Simulation summary

crystal & symmetry & case & functional & remark & result & observed \\
\hline
orthorhombic ordered FeAs$_{0.5}$P$_{0.5}$ & No. 26 & - & r2SCAN+SOC & - & magnetic anisotropy constant 0.20 MJ/m³; magnetic anisotropy energy 0.031 meV per magnetic atom & - \\
skutterudite Fe$_{4}$CeP$_{12}$ & - & structure from r2SCAN relaxation & G0W0@HSE06 & - & theoretical band gap 0.51 eV & band gap 0.13 eV (filled skutterudite, single crystal, fit to activated behaviour) \\
delafossite SmCuO$_{2}$ & - & holes & HSE06 & - & Seebeck coefficient at 600 K (doping 1e+18 per cm³) 825 μV/K; Seebeck coefficient at 600 K (doping 1e+19 per cm³) 626 μV/K; Seebeck coefficient at 600 K (doping 1e+20 per cm³) 428 μV/K; Seebeck coefficient at 600 K (doping 1e+21 per cm³) 230 μV/K & - \\
rhombohedral SnP$_{2}$Se$_{3}$S$_{3}$ & No. 146 & - & r2SCAN+rVV10 & - & rms displacement along one axis at 0 K (Sn) 0.040 Å; rms displacement along one axis at 0 K (P) 0.047 Å; rms displacement along one axis at 0 K (Se) 0.047 Å; rms displacement along one axis at 0 K (S) 0.057 Å & - \\
orthorhombic WOF$_{3}$ & No. 19 & - & r2SCAN+U & - & rms displacement at 298 K (W, a) 0.082 Å; rms displacement at 298 K (W, b) 0.074 Å; rms displacement at 298 K (W, c) 0.076 Å; rms displacement at 298 K (O, a) 0.105 Å; rms displacement at 298 K (O, b) 0.090 Å; rms displacement at 298 K (O, c) 0.099 Å & - \\
trigonal La$_{4}$Ag$_{3}$Au$_{2}$ & No. 164 & 197Au Mössbauer spectrum & r²SCAN & - & quadrupole splitting (Au) -0.59 mm/s; field gradient Vzz (Au) -5.59 ×10²¹ V/m²; field gradient's asymmetry (Au) 0.00 & - \\
cubic CrMnRhSi & No. 216 & - & r²SCAN & - & log moment slope with log volume 1.57 & - \\
tetragonal AgIn$_{3}$As$_{2}$S$_{2}$ & No. 115 & holes & HSE06+SOC & - & highest power factor over relaxation time (300 K) 7.8 ×10¹⁰ W/(m K² s); highest power factor over relaxation time (600 K) 22 ×10¹⁰ W/(m K² s); highest power factor over relaxation time (900 K) 39 ×10¹⁰ W/(m K² s) & - \\
AgInS$_{2}$(101)/ZnSnAs$_{2}$(101), lattice match 2 & - & - & r2SCAN+rVV10 with dielectric-dependent hybrid r2SCAN band edges & this method missed its lab check & valence offset (film less substrate) -0.76 eV; conduction offset (film less substrate) 0.37 eV & - \\
triclinic Ba$_{2}$(C$_{3}$O$_{3}$N$_{3}$)(OCN) & No. 2 & evaluated at temperature T = 300 K & r²SCAN & - & lattice thermal conductivity (b) 1.3 W/(m K); lattice thermal conductivity (c) 0.75 W/(m K) & - \\
monoclinic Ag$_{8}$Au$_{2}$Ga & No. 12 & - & r²SCAN & - & field gradient Vzz (Au) 2.80 ×10²¹ V/m²; field gradient's asymmetry (Au) 0.57; quadrupole coupling size (Au) 37.0 MHz; highest NQR line (Au) 19.5 MHz & - \\
tetragonal Ca$_{2}$IrGe$_{2}$ & No. 127 & 193Ir Mössbauer spectrum & r²SCAN & - & quadrupole splitting (Ir) 4.70 mm/s; field gradient Vzz (Ir) 30.5 ×10²¹ V/m²; field gradient's asymmetry (Ir) 0.00 & - \\
triclinic Rb$_{2}$In$_{2}$(Te$_{4}$O$_{10}$)(TeO$_{3}$)$_{2}$ & No. 2 & native O interstitial, at the chemical potential limit most favorable to the defect & r2SCAN with HSE06 band edges & further charges may be stable & formation energy with Fermi level at valence band top (charge +2) 0.36 eV & - \\
a-Si$_{3}$N$_{4}$ & - & vacancy on the N site, mean across sites, Fermi energy at the valence band edge, with molecular N$_{2}$ as the reference state & HSE06 & this method failed its lab check in oxides; a learned potential made the glass; a lower structure may be missing; the carrier often lies away from the defect & formation energy (charge +2) 0.52 eV & - \\
tetragonal ZnAu$_{2}$GeTe$_{4}$ & No. 121 & 197Au Mössbauer spectrum & r2SCAN+rVV10 & - & quadrupole splitting (Au) -0.36 mm/s; field gradient Vzz (Au) -3.38 ×10²¹ V/m²; field gradient's asymmetry (Au) 0.00 & - \\
ordered ferroelectric Hf$_{0.5}$Zr$_{0.5}$O$_{2}$ & - & Co$_{i}$ diffusion, +3 charge state & r²SCAN & only the highest hops were relaxed with spin polarisation; At the saddle of hop 2, ⟨S²⟩ is above 1, so a quintet or higher spin is mixed in too; At the saddle of hop 2 the triplet is lower still, by 0.17 eV, so the defect may change its spin there; Yamaguchi's spin projection, with the triplet's ⟨S²⟩ of 2.10, would put the pure singlet at the saddle of hop 2 at roughly 3.5 eV; At the saddle of hop 3, ⟨S²⟩ is above 1, so a quintet or higher spin is mixed in too; At the saddle of hop 3 the triplet is lower still, by 0.09 eV, so the defect may change its spin there; Yamaguchi's spin projection, with the triplet's ⟨S²⟩ of 2.11, would put the pure singlet at the saddle of hop 3 at roughly 3.4 eV; At the saddle of hop 1, ⟨S²⟩ is above 1, so a quintet or higher spin is mixed in too; At the saddle of hop 1 the triplet is lower still, by 0.07 eV, so the defect may change its spin there; If the spin changes on the way, to 2 unpaired electrons, the barrier in r2SCAN in the smaller cell could be as low as 3.18 eV; If the spin changes on the way, to 4 unpaired electrons, the barrier in r2SCAN could be as low as 2.86 eV & migration barrier (at least along [1 0 0]) 3.32 eV & - \\
tetragonal Nb$_{4}$Mo$_{3}$Mn & No. 123 & - & r2SCAN+SOC & - & orbital moments (spins along c, Mn) 0.008 μB; orbital moments (spins along a, Mn) 0.011 μB & - \\
Co3Ir & P63/mmc & - & r²SCAN & - & field gradient Vzz (Ir) 0.29 ×10²¹ V/m²; field gradient's asymmetry (Ir) 0.00 & - \\
trigonal Ti$_{4}$WIr & No. 164 & 193Ir Mössbauer spectrum & r²SCAN & - & quadrupole splitting (Ir) -0.94 mm/s; field gradient Vzz (Ir) -6.13 ×10²¹ V/m²; field gradient's asymmetry (Ir) 0.00 & - \\
monoclinic CoNi$_{2}$ & No. 12 & - & r2SCAN+SOC & - & orbital moments (spins along [1 0 −0.60], Co) 0.079 μB; orbital moments (spins along [0.37 0 1], Co) 0.077 μB & - \\
rhombohedral SbSiTe₃ & R-3 & I-for-Te substitution & HSE06 & further charges may be stable & transition level above valence band (+1/-1) 0.82 eV; transition level below conduction band (+1/-1) 0.10 eV & - \\
orthorhombic Zr$_{4}$Mn$_{3}$Rh & No. 47 & - & r2SCAN+SOC & - & orbital moments (spins along c, Rh) 0.020 μB; orbital moments (spins along b, Rh) 0.019 μB & - \\
orthorhombic Ca$_{3}$MnP$_{3}$ & No. 44 & - & r2SCAN+SOC & - & magnetic anisotropy constant 0.041 MJ/m³; magnetic anisotropy energy 0.041 meV per magnetic atom; magnetic anisotropy field 0.36 T & - \\
tetragonal Ra$_{3}$Yb$_{2}$O$_{5}$Te & No. 123 & - & r²SCAN & - & cohesive energy 5.18 eV/atom; density 8.61 g/cm³ & - \\
half-Heusler TaCoSn & No. 216 & holes & HSE06+SOC & - & Seebeck coefficient at 600 K (doping 1e+18 per cm³) 826 μV/K; Seebeck coefficient at 600 K (doping 1e+19 per cm³) 628 μV/K; Seebeck coefficient at 600 K (doping 1e+20 per cm³) 432 μV/K; Seebeck coefficient at 600 K (doping 1e+21 per cm³) 248 μV/K & - \\
β-Ga2O3 & C2/m & interstitial Ga, in the growth that favours it most & r2SCAN with HSE06 band edges & - & formation energy with Fermi level at valence band top (charge +1) 0.96 eV & - \\
tetragonal HfNbNi$_{14}$ & No. 123 & - & r2SCAN+SOC & - & magnetic anisotropy field 1.1 T & - \\
Mn2Ga2Sn & C2/m & - & r2SCAN+SOC & - & magnetic anisotropy constant 0.26 MJ/m³; magnetic anisotropy energy 0.073 meV per magnetic atom & - \\
orthorhombic BiAuO$_{3}$ & No. 57 & 197Au Mössbauer spectrum & r²SCAN & - & quadrupole splitting (Au) 2.08 mm/s; field gradient Vzz (Au) 19.6 ×10²¹ V/m²; field gradient's asymmetry (Au) 0.16 & - \\
NpPuI6 & C2/c & - & r2SCAN+rVV10 & - & energy above hull 33 meV/atom & - \\
body-centered cubic niobium metal & - & - & r2SCANh & - & volume 18.0 Å³/atom & volume 18.56 Å³/atom (diffraction) \\
orthorhombic ZrCoAs & No. 62 & - & r²SCAN & The state that began with all its spins parallel has lost its moments, and lies 2.0 meV per spin above this order in r2SCAN, which is far less than parallel spins do in the model. So its spins don't follow the model, and none of these values can be relied on & mean spins by Hirshfeld partitioning (Co) 0.50 μB & - \\